First-principles data

Within r2SCAN+rVV10, Sr5Li2Cl12 (C2/m) is found to have a calculated energy gap of 5.42 eV.

Ga3Pt5 (Cmmm) was studied in DFT-r2SCAN, where its volume per atom equals 14.9 Å³/atom. Experimentally, it has a volume of 14.74 Å³/atom (diffraction).

Within r2SCAN+rVV10, C30H48O (P1) is found to have an average electron effective mass of 11.00 m_0.

AlFeMgO4 (P4_122) was studied in r2SCAN+U, where its average Mg Bader charge equals 1.75 e, its average Fe Bader charge equals 1.92 e, its average Al Bader charge equals 2.59 e and its average O Bader charge equals -1.56 e.